AlSb3O6 (Cmc21) was studied in r2SCANh, where its theoretical minimum direct band gap equals 4.22 eV, its theoretical E_g (with SOC) equals 4.13 eV, its calculated density equals 5.15 g/cm^3 and its formation energy with respect to competing phases equals 186 meV per atom.
Ba2ZnO3 (C2/c) was studied in DFT-HSE06, where its theoretical minimum direct band gap equals 4.42 eV and its theoretical E_g (with SOC) equals 4.41 eV.
MgSnO3 (R3c) was studied in DFT-r2SCAN, where its theoretical minimum direct band gap equals 3.30 eV.
Experimentally, Y2O3 (Ia-3) has a band gap of 5.6 eV (approximate value) and a density of 5.01 g/cm³ (cubic, Mn2O3 type, X-ray cell dimensions). Within r2SCANh, bixbyite Y2O3 is found to have a theoretical minimum direct band gap of 5.52 eV, a calculated density of 5.05 g/cm^3 and a formation energy with respect to competing phases of -570 meV per atom.
Experimentally, CuSbS2 (Pnma) has a smallest direct gap of 1.41 eV (orthorhombic chalcostibite, powder, UV-VIS-NIR diffuse reflectance), a band gap of 1.5 eV and a density of 4.95 g/cm³ (chalcostibite, natural mineral). CuSbS2 (Pnma) was studied in HSE06+D3, where its theoretical minimum direct band gap equals 1.89 eV, its theoretical E_g (with SOC) equals 1.70 eV, its calculated density equals 5.26 g/cm^3 and its formation energy with respect to competing phases equals -39 meV per atom.
Within DFT-HSE06, Sr12Al14O33 (P1) is found to have a theoretical minimum direct band gap of 4.08 eV, a calculated density of 3.46 g/cm^3 and a formation energy with respect to competing phases of 5 meV per atom.
Within DFT-HSE06, TlSrCl3 (Cmcm) is found to have a theoretical minimum direct band gap of 5.15 eV and a theoretical E_g (with SOC) of 4.69 eV.
BaAg2SnS4 (I222) was studied in DFT-HSE06, where its theoretical minimum direct band gap equals 1.87 eV.
In the lab, Sr(N3)2 (Fddd) shows a density of 2.73 g/cm³. Within DFT-HSE06, Sr(N3)2 (Fddd) is found to have a theoretical minimum direct band gap of 5.00 eV, a theoretical E_g (with SOC) of 5.00 eV, a calculated density of 2.67 g/cm^3 and a formation energy with respect to competing phases of 103 meV per atom.
Mg7SiN6 (Ibam) was studied in DFT-HSE06, where its theoretical minimum direct band gap equals 2.97 eV.
In experiments on SiSe2 (Ibam), the density is 3.65 g/cm³. In experiments on SiSe2 (phase not stated), the band gap is 2.4 eV. SiSe2 (P-3m1) was studied in HSE06+D3, where its theoretical minimum direct band gap equals 1.91 eV, its theoretical E_g (with SOC) equals 1.02 eV, its calculated density equals 5.11 g/cm^3 and its formation energy with respect to competing phases equals 53 meV per atom.
Within DFT-HSE06, MgZnTi2O6 (R3) is found to have a theoretical minimum direct band gap of 5.10 eV, a calculated density of 4.56 g/cm^3 and a formation energy with respect to competing phases of 17 meV per atom.
Within DFT-HSE06, Sr6GaN5 (P63/mcm) is found to have a theoretical minimum direct band gap of 1.17 eV.
When GeSe2 (P21/c) is measured, the band gap is 2.5 eV (crystalline). Within DFT-HSE06, GeSe2 (Fdd2) is found to have a theoretical minimum direct band gap of 2.59 eV.
Within DFT-HSE06, MgHgSi2P4 (I-4) is found to have a theoretical minimum direct band gap of 2.20 eV.
CuCdAlTe3 (Cm) was studied in HSEsol, where its theoretical minimum direct band gap equals 1.50 eV, its theoretical E_g (with SOC) equals 1.34 eV, its calculated density equals 5.59 g/cm^3 and its formation energy with respect to competing phases equals 17 meV per atom.